{"formula": "Pb5CdS6", "sg": "P-3m1", "xc": "GLLB-SC", "remark": "doubtful", "electron effective mass [m_e]": 0.31}
{"formula": "tetragonal copper cadmium germanium selenide", "case": "+1.6% uniaxial strain parallel to [100]", "xc": "BEEF-vdW", "remark": "without LO-TO splitting", "highest zone-center phonon [cm-1]": 242, "lab value": "unstrained Cu2CdGeSe4 (Pmn21): highest zone-centre phonon = 277 cm⁻¹ (powder, 295 K, micro-Raman)"}
{"formula": "LiHfRhGe", "sg": "F-43m", "xc": "PBEsol+DMFT", "largest lasting moment of a d shell in the paramagnet [μB]": 0.000, "largest instantaneous moment of a d shell [μB]": 1.200}
{"formula": "Ca2Cu2BiAs", "sg": "P-6m2", "xc": "r²SCAN+D3(BJ)", "density of states within about 0.2 eV of the Fermi level [states/eV per atom]": 0.117}